First-principles data

Formula	Symmetry	Case	Method	Formation energy per atom [eV/atom]	lab value
CsLuO2	C2/c	-	r²SCAN	-2.62	-
Ca2NiH6	#225	-	r²SCAN	-0.52	-
Na2SiN2	#72	-	r²SCAN	-0.75	-
TaVC2	#194	-	r²SCAN	-0.57	-
I2O5	C2	-	r²SCAN	-0.18	I2O5 (P21/c): formation enthalpy -0.2341 eV/atom
CsTa3Te3	#11	-	LDA	-0.47	-
IrBeB	#31	-	r²SCAN	-0.35	-
ZnW2O5Cl4	#119	-	r²SCAN+D4	-1.85	-
NaCa2Sn2Bi	#123	-	r²SCAN	-0.53	-
Sc3N2H2	#166	-	PBE	-1.38	-
Na2BaP2	I4/mmm	-	r²SCAN+rVV10	-0.79	-
CsCo2TaSe6	#8	nonmagnetic calculation	r²SCAN	-0.74	-
A15 Nb3Ir	-	-	LDA	-0.42	-
MgPtGa2	#225	-	r²SCAN	-0.34	-
BaSnSb2Te5	P3m1	-	HSE06+D3	-0.54	-
YCuCdP2	#11	-	r²SCAN+rVV10	-0.80	-
KNbMoN4	#82	-	r²SCAN	-0.68	-
1T-TiSe2	P-3m1	-	r²SCAN+rVV10	-1.30	-
Ag2ThF6	#189	-	r²SCAN	-3.00	-
RbNaTa2O6	#25	-	PBEsol	-2.67	-
CsAgBr2	#129	-	r²SCAN+rVV10	-1.25	-
rhodium ditelluride	#225	-	r²SCAN	-0.12	-
CaCu2Al2	#139	-	r²SCAN	-0.29	-
LiW2O6	#71	-	r²SCAN	-2.33	-
Lu2CI2	R-3m	-	r²SCAN+rVV10	-1.17	-
PbPt2Se3	#92	-	r²SCAN	-0.42	-
gurimite (barium orthovanadate)	-	-	r²SCAN	-3.15	-
Ca2YPbH4	#123	-	r²SCAN	-0.74	-
LiCa3SbO6	#167	-	r²SCAN	-2.66	-
CuZn3	#62	-	r²SCAN	-0.08	CuZn3 (phase not stated): formation enthalpy -33.5 kJ/mol (298 K)
Li3Sc(BO3)2	#149	-	r²SCAN	-2.75	-
TlLaSe2	#166	-	r²SCAN+rVV10	-1.65	-